Zr3TiC2Sn2 (space group P3m1), +3.6% uniaxial strain along [11-20] / r²SCAN / avg. transverse strain ε$_T$: -0.820 %
Sc$_2$FeGa$_4$Ge$_2$ (space group No. 139) / PBEsol / formation enthalpy: -0.5 eV atom⁻¹
Fe2CoPd3 (space group P2/m) / EAM (force field) / lowest ω$_{opt}$(Γ) (< 0 if imaginary): 72.43 cm^-1
PdNi2AgIn6 (space group Pm) / r²SCAN / formation enthalpy: -0.2 eV atom⁻¹
MgZn3SeTe3 (space group P3m1), on the lattice of MgCd3SeTe3 / HSE06 / electron band mass: 0.13 m_0
Ga$_5$AlN$_4$As$_2$ (space group No. 8) / PBEsol / formation enthalpy: -0.4 eV atom⁻¹
KMnSb (space group No. 129) / PBEsol / hole eff. mass (directional harmonic avg.): 0.662 m_0 / maximum site-projected spin moment: 3.729 Bohr magnetons / E$_{MCA}$ (positive: easy axis, negative: easy plane): 0.152 meV atom⁻¹ / volumetric magnetocrystalline anisotropy K$_{mc}$ (positive for easy axis, negative for easy plane): 0.881 MJ/m³ / μ$_{orb}$ of the most magnetic element: 0.046 Bohr magnetons; vs experiment: ordered moment = 4 μB (for Mn, give or take 0.1, at 11 K, by neutron diffraction, on a powder)
CoNiAgAl$_3$ (space group No. 139) / HSE06 / computed energy gap: 0.0 eV
Bi3CuSiSe7 (space group P63) / PBEsol / formation enthalpy: -0.3 eV atom⁻¹
Ba$_2$MnS$_3$ (space group No. 62), on the lattice of Ba2ZnS3 / HISS / net magnetization: 0.8 μ_B/atom
NiPtPdCu (space group F-43m) / TASK / mean density of states in a window of roughly ±0.2 eV centred on E$_F$: 0.859 states/eV per atom / ⟨v$_F$⟩: 2.721 10⁵ m/s / spin polarisation of the electronic states near the Fermi level: -76.49 % / maximum site-projected spin moment: 1.036 Bohr magnetons
Rh4AuSn3 (space group P4/mmm) / PBEsol+DMFT / max. long-lived d moment (PM state): 0.064 Bohr magnetons / instantaneous d-shell moment (maximum over sites): 1.143 Bohr magnetons / quasiparticle mass renormalization: 1.107
Sb$_2$AsS$_2$ (space group No. 12), +0.75% biaxial strain in the (001) plane / rVV10 / V/N: 26 Å³ per atom; vs experiment: unstrained Sb2AsS2 (C2/m): volume = 24.04 Å³/atom (diffraction)
K$_2$PdH$_6$ (space group No. 225) / DD-RSH-CAM / computed minimum vertical band gap: 6.308 eV
Hf2Ir (space group I4/mcm) / r2SCAN+rVV10 / computed energy gap: 0.0 eV
CsCl-type lead selenide / HSE06 / computed energy gap: 0.0 eV; vs experiment: PbSe (Fm-3m): band gap = 0.28 eV (300 K)
Sr$_2$Ca$_2$Sb$_2$Se (space group No. 139) / BEEF-vdW / V/N: 36 Å³ per atom
PdZn$_4$ (space group No. 71), on the lattice of PdCu4 / AM05 / computed energy gap: 0.0 eV
Co2Ni3 (space group Immm) / PBEsol / formation enthalpy: 0.0 eV atom⁻¹
Hg$_4$P$_6$N$_{12}$S (space group No. 217) / PBEsol / formation enthalpy: -0.3 eV atom⁻¹
Cu$_3$InS$_6$ (space group No. 65) / PBEsol / mean density of states in a window of roughly ±0.2 eV centred on E$_F$: 0.688 states/eV per atom
CaMn2Sn2 (space group Fmmm), on the lattice of CaAg2Sn2 / PBEsol+DMFT / max. long-lived d moment (PM state): 3.523 Bohr magnetons / instantaneous d-shell moment (maximum over sites): 3.659 Bohr magnetons
AgCrRh$_2$ (space group No. 123), on the lattice of MgCrRh2 / PET-OMat-S (machine-learned potential) / elastic modulus C$_{44}$: 110.3 GPa / Poisson's ratio (Voigt–Reuss–Hill average): 0.400
Na2AgTlF6 (space group R3), at 5 GPa / PBEsol (remark: doubtful) / hole eff. mass (directional harmonic avg.): 9.016 m_0
K$_2$AgAuS$_2$ (space group No. 59) / PBEsol / density: 5.091 g/cm3 / average nearest-neighbor distance: 2.732 Å
VPd$_3$ (space group No. 194) / PBEsol / mean density of states in a window of roughly ±0.2 eV centred on E$_F$: 0.897 states/eV per atom / maximum site-projected spin moment: 1.073 Bohr magnetons
LuZrSi$_2$ (space group No. 38), on the lattice of YLuSi2 / r2SCAN+D3(BJ) / computed energy gap: 0.0 eV
NiAgSn2 (space group P21/m) / HSE06 / computed energy gap: 0.0 eV
TiNb$_2$Ru$_4$Al (space group No. 166), R-3m order with 50% unlike pairs / SevenNet-l3i5 (machine-learned potential) / total energy minus that of the R$\bar{3}$m configuration in which 100% of pairs are unlike: 52.74 meV atom⁻¹
YLuSb (space group No. 129), on the lattice of YScSb / PBEsol / mean density of states in a window of roughly ±0.2 eV centred on E$_F$: 0.695 states/eV per atom / shear modulus (VRH average): 46.31 GPa / E$_{VRH}$: 118.5 GPa / elastic modulus C$_{11}$: 130.5 GPa / elastic modulus C$_{12}$: 74.22 GPa / elastic modulus C$_{13}$: 51.57 GPa
InAlPSb (space group Pmmm) / PET-OMAD-S (machine-learned potential) / lowest ω$_{opt}$(Γ) (< 0 if imaginary): -119.6 cm^-1
CuMnS$_2$ (space group No. 194) / PBEsol+SOC / mean density of states in a window of roughly ±0.2 eV centred on E$_F$: 0.372 states/eV per atom / maximum site-projected spin moment: 2.011 Bohr magnetons / maximum on-site orbital magnetic moment (absolute value): 0.010 Bohr magnetons